DFT results

formula & space group & case & functional & remark & result & measured \\
\hline
Mg₃HgSe₄ & #215 & - & r²SCAN & - & calculated E_g 1.83 eV & - \\
Ga₂GeSe & #115 & - & G0W0 with spin-orbit coupling & - & calculated E_g 0.71 eV & - \\
Hf2Ge3 & Pmmn & (001) surface & r²SCAN+rVV10 & - & specific surface energy 1.45 J m-2 & - \\
(10-17)-oriented Co₄PtGa₅ surface & #166 & - & r²SCAN & - & specific surface energy 1.46 J m-2 & - \\
Pb₄La₄Ti₇O₂₄ & #64 & - & r²SCANh & without LO-TO splitting & highest optical phonon frequency at Γ 907 cm⁻¹ & - \\
CuNb3O8 & P-1 & temperature: 300 & Boltzmann equation in r²SCAN & - & average lattice thermal conductivity at 300 K from the Boltzmann transport equation with r2SCAN 4.59 W/mK; lattice contribution to the thermal conductivity along the least conducting axis at 300 K, calculated by solving the BTE with the r²SCAN functional 1.69 W/mK; κ_L anisotropy (max/min) at 300 K from the r²SCAN phonon BTE 3.85; r2SCAN Boltzmann-equation mean phonon linewidth relative to frequency at 300 K 3.27 %; wave-like tunneling fraction of the lattice thermal conductivity at 300 K from the Boltzmann transport equation with r2SCAN 16.35 % & - \\
NiCu₅Be₂ & #123 & - & r²SCAN & - & density 7.95 g cm⁻³; formation energy ΔE_cp relative to the most competing phases 6 meV/atom; cohesive energy E_c 4.10 eV atom⁻¹; density of states at the Fermi energy 0.31 per eV per atom & - \\
LN-type zinc metatitanate & - & - & r²SCANh & - & E_form -2.67 eV atom⁻¹ & ZnTiO3 (R-3): formation enthalpy -309.1 kcal/mol, or -2.681 eV/atom (298 K) \\
Au₂GaAlS₄ & #10 & - & r²SCANh & - & mean atomic volume 19.7 Å³ per atom & - \\
Mo₂TcSi & #131 & spin-orbit: if heavy & r²SCAN with the coupling to phonons & - & Sommerfeld constant from r2SCAN with any spin-orbit coupling correction included 8.47 mJ/(mol K²) & - \\
CrRhF₆ & #149 & temperature: 300 & HSE & without scattering by spins & BTE-calculated κ_latt in the direction of easiest heat flow at 300 K (DFT-HSE06) 22.21 W/mK; directionally averaged lattice thermal conductivity κ_L of the isotopically pure crystal at 300 K from the HSE06 phonon BTE 17.48 W/mK; phonon thermal conductivity along a at 300 K from the BTE with HSE06 force constants 15.10 W/mK; HSE06 phonon thermal conductivity in the b direction at 300 K from Boltzmann transport theory 15.10 W/mK; HSE06 κ_ph(300 K) along the crystallographic c axis from the Peierls–Boltzmann equation 22.21 W/mK & - \\
zirconium nitride & #194 & - & r²SCAN & - & mean atomic volume 12.3 Å³ per atom & ZrN (Fm-3m): volume 11.99 Å³/atom (diffraction) \\
Ga₃P₃N₈ & #2 & - & r²SCAN & - & mean atomic volume 11.0 Å³ per atom & - \\
WSi₂As₄ & #160 & - & r²SCAN & - & bulk modulus 37 GPa & - \\
HgZnSi₂As₄ & #7 & gap: own, wavelength: 1064, thickness: 500 & r²SCAN & - & calculated absorption onset relative to the band gap 0.17 eV; calculated Kane energy E_P of the lowest direct interband transition 4.55 eV; n at 1064 nm 3.54; refractive-index anisotropy at 1064 nm 0.059 & - \\
Nb₄CN₂ & #10 & - & r²SCAN & - & mean atomic volume 12.1 Å³ per atom & - \\
WRe₈C & #160 & - & r²SCAN & - & magnetic moment per atom 0.00 Bohr magnetons per atom & - \\
ZnNiO₃ & #148 & temperature: 600, bands: hse06, carriers: electrons, doping: 21 & r²SCAN's bands fitted to HSE06's (with spin-orbit coupling) & - & SOC-included HSE06 gap of the input bands 2.58 eV & - \\
TiN & P63/mmc & no spin & r²SCAN & - & density 5.35 g cm⁻³; cohesive energy E_c 6.60 eV atom⁻¹; density of states at the Fermi energy 0.375 per eV per atom & TiN (cubic, Fm-3m): density 5.4 g/cm³ (293 K); TiN (rock-salt, Fm-3m): cohesive energy 6.7 eV per atom \\
NiZnAl4 & R-3m & - & GGA-PBEsol & - & density 4.02 g cm⁻³; formation energy ΔE_cp relative to the most competing phases 66 meV/atom; density of states at the Fermi energy 0.32 per eV per atom & - \\
MgCu₅Cd₄ & #83 & - & r²SCAN & - & shear modulus of elasticity 31 GPa; Young's modulus 84 GPa & - \\
Bi2SeS2 & R-3m & (0001) surface & r²SCAN+rVV10 & - & ionization potential (IP) 6.40 eV & - \\
MgCd & #221 & - & r²SCAN & - & magnetic moment per atom 0.00 Bohr magnetons per atom & - \\
D022 hafnium trialuminide & - & - & r²SCAN, for the best-conducting or the mean polarisation & above a zero of ε1 at 1.10 eV that is too damped to count & lowest plasmon energy ħω_p (highest-conductivity or averaged polarization) 16.67 eV & - \\